Calculated properties

Q: What does PBEsol give for Zr2Nb3C2N3 (Cm)?
A: The volume per atom is 11.3 Å^3/atom.

Q: What does PBE give for Sc4AlN5 (I4/mmm) (at 5 GPa)?
A: The a-axis length is 3.128 Å, the unit-cell edge length c is 21.92 Å, the volumetric mass density is 4.286 g/cm³, the mean nearest-neighbour (NN) spacing is 2.135 Å, the minimum first-shell coordination distance d_min of N is 2.064 Å and the first-shell N bond distance (max.) is 2.288 Å.

Task: estimate the revPBE result for zinc pyroarsenate (C2/m) (+2% biaxial strain in the (010) plane, other dimensions held).
Answer: calculated E_gap 2.16 eV

Task: estimate the PBE+D3(BJ) result for CdCl2-type nickel(II) chloride (-1% biaxial strain in the (0001) plane).
Answer: hole conductivity effective mass (directional harmonic mean) 1.210 m_0, maximum spin magnetic moment on a single atom 1.440 μB, energy relative to the unstrained structure 1.720 meV/atom and mean in-plane stress (negative in compression) -1.240 GPa
In experiments on unstrained NiCl2 (R-3m), the ordered moment is 2.11 μB (for Ni).

Task: estimate the r2SCAN result for Co2PdPt (P21/m) (on the lattice of Co2PdNi).
Answer: magnetization M 1.11 μB/atom

Task: estimate the PBEsol result for BaMnSb2 (I4/mmm) (remark: not the ground state).
Answer: volume per atom 28.7 Å^3/atom
Measurements on BaMnSb2 (I4/mmm) find a volume of 31.22 Å³/atom (diffraction).

Task: estimate the PBEsol result for Al4PAs3 (Pmm2).
Answer: Hill shear modulus 40.95 GPa, Hill-averaged Young's modulus 104.1 GPa, Poisson's ratio from the Hill-averaged bulk and shear moduli 0.271, Vickers hardness predicted by an empirical model 6.184 GPa and longitudinal acoustic velocity (polycrystalline average) 6.203 km s⁻¹

Q: What does HSE06 give for Mn2P2S3Se3 (R3) (-0.5% biaxial strain in the (0001) plane)?
A: The calculated smallest valence-to-conduction band gap at the same k-point is 2.579 eV and the maximum spin magnetic moment on a single atom is 4.457 μB.
When unstrained MnPS1.5Se1.5 (alloy, layered rhombohedral, MnPSe3 type, R-3) is measured, the ordered moment is 4.37 μB (for Mn, 15 K, neutron magnetic PDF).

Q: What does rev-vdW-DF2 give for W2SSeTe2 (P3m1) (+1.5% biaxial strain in the (0001) plane)?
A: The calculated smallest valence-to-conduction band gap at the same k-point is 0.944 eV.

Q: What does PET-OMat-S (machine-learned potential) give for RuPtPdNi (Pmmm)?
A: The bulk modulus is 219 GPa.

Q: What does PBEsol give for Nb3WO8 (Immm) (at 5 GPa)?
A: The volume per atom is 11.3 Å^3/atom.

Q: What does PBE give for a sheet of In3Ga5Se8 (-2% biaxial strain in its plane)?
A: The me* is 0.17 m_0.

Q: What does AM05 give for Ba3Pb2O7 (Fmmm) (on the lattice of Ba3Ti2O7)?
A: The hole conductivity effective mass (directional harmonic mean) is 0.641 m_0.

Task: estimate the WC result for Na5LiS6 (Amm2).
Answer: ΔHf -0.98 eV per atom

Task: estimate the optB86b-vdW result for Cd2HgS2Se (P3m1) (+1.6% biaxial strain in the (0001) plane, other dimensions held).
Answer: energy relative to the unstrained structure 4.765 meV/atom and mean in-plane stress (negative in compression) 1.813 GPa

Q: What does MACE-MPA-0 (machine-learned potential) give for full-Heusler TaFe2Al (Fm-3m)?
A: The volume per atom is 12.9 Å^3/atom.